Calculated properties

Compound & Symmetry & measured & Functional & Result \\
\hline
orthorhombic KNbO3 (potassium metaniobate) & Amm2 & quadrupole coupling = 23.1 MHz (for Nb, for ⁹³Nb) & r2SCAN meta-GGA & absolute value of eQV_zz/h at the niobium nucleus 27.3 MHz; frequency of the uppermost Nb NQR line 4.34 MHz \\
orthorhombic Rb2Al2Si3S10 & Fdd2 & - & r²SCAN+rVV10 & absolute value of eQV_zz/h at the aluminum nucleus 3.81 MHz; frequency of the uppermost Al NQR line 1.12 MHz \\
orthorhombic ZrTaNi2 & Amm2 & - & r2SCAN meta-GGA & absolute value of eQV_zz/h at the tantalum nucleus 439 MHz; frequency of the uppermost Ta NQR line 85.5 MHz \\
SrScRh6B4 & Pmmm & - & r2SCAN meta-GGA & absolute value of eQV_zz/h at the scandium nucleus 6.23 MHz; frequency of the uppermost Sc NQR line 1.19 MHz \\
orthorhombic Y2ZrNiCu2Al3 & Amm2 & - & r2SCAN meta-GGA & absolute value of eQV_zz/h at the copper nucleus 13.2 MHz; frequency of the uppermost Cu NQR line 6.67 MHz \\
hexagonal AuInS2 & P63/mmc & - & r2SCAN meta-GGA & absolute value of eQV_zz/h at the sulfur nucleus 7.13 MHz; frequency of the uppermost S NQR line 3.57 MHz \\
triclinic C21H14N2OS & P-1 & - & r²SCAN+rVV10 & absolute value of eQV_zz/h at the sulfur nucleus 28.0 MHz; frequency of the uppermost S NQR line 14.5 MHz \\
trigonal GdAl2Si2 & P-3m1 & - & r2SCAN meta-GGA & absolute value of eQV_zz/h at the aluminum nucleus 0.822 MHz; frequency of the uppermost Al NQR line 0.247 MHz; electric field gradient Vzz at Si -0.64 ×10²¹ V/m²; asymmetry parameter of the electric field gradient at Si 0.00 \\
CsNaCoI4 & P21/m & - & r²SCAN+U+rVV10 & absolute value of eQV_zz/h at the sodium nucleus 1.55 MHz; frequency of the uppermost Na NQR line 0.780 MHz; electric field gradient Vzz at Co 0.64 ×10²¹ V/m²; asymmetry parameter of the electric field gradient at Co 0.18; absolute value of eQV_zz/h at the cobalt nucleus 6.55 MHz; frequency of the uppermost Co NQR line 1.40 MHz \\
CaLaTi2O6 & Pc & - & r²SCAN+U & absolute value of eQV_zz/h at the lanthanum nucleus 51.0 MHz; frequency of the uppermost La NQR line 10.6 MHz \\
CaCoF6 & R-3 & - & r²SCAN+U & absolute value of eQV_zz/h at the cobalt nucleus 147 MHz; frequency of the uppermost Co NQR line 31.4 MHz; electric field gradient Vzz at F 18.5 ×10²¹ V/m²; asymmetry parameter of the electric field gradient at F 0.07 \\
rhombohedral Cr2S3 (chromic sulfide) & R-3c & - & r2SCAN meta-GGA & absolute value of eQV_zz/h at the sulfur nucleus 7.52 MHz; frequency of the uppermost S NQR line 3.76 MHz \\